First-principles data

With GW (G₀W₀@PBE), we obtain for InGaN2 [P3m1] a calculated min. direct gap of 0.979 eV. When In0.5Ga0.5N (alloy, wurtzite, P63mc) is measured, the band gap is 1.75 eV (film, 295 K, optical absorption). With GW (G₀W₀@PBE), we obtain for PtS [P42/mmc] ([110], [001] shear strain component = +5.4%) a calculated min. direct gap of 1.296 eV. Experimentally, unstrained PtS (P42/mmc) has an optical gap of 1.4 eV (at an unstated temperature, by diffuse reflectance). Calculations on Ga3AlO6 [Cm] (-3% biaxial strain in the (001) plane) with HSE06@PBE yield a calculated min. direct gap of 4.775 eV. Experiment gives Al0.5Ga1.5O3 (alloy, monoclinic beta, C2/m) a band gap of 5.15 eV (film, XPS energy loss onset). Calculations on SnS2 [I4/m] with PBE+D3 yield a calculated min. direct gap of 0.201 eV. As measured, SnS2 (CdI2 type, P-3m1) has a smallest direct gap of 2.88 eV (single crystal, forbidden direct transitions, optical absorption). With PBE0@PBE, we obtain for a sheet of WMoTe4 (+1% biaxial strain in its plane) a calculated min. direct gap of 2.259 eV. Calculations on Zr3GeO8 [I-42m] with RPBE yield a calculated min. direct gap of 4.201 eV. Calculations on Mg2Zn2STe3 [Pm] with PBE+D3(BJ) yield a calculated min. direct gap of 0.568 eV. Calculations on HgTe [P3221] (+2% biaxial strain in the (0001) plane) with PBE+D3(BJ)-ATM+SOC yield a calculated min. direct gap of 0.380 eV. As measured, unstrained HgTe (zincblende, F-43m) has a band gap of 0.0 eV (298 K, zero-gap, direct).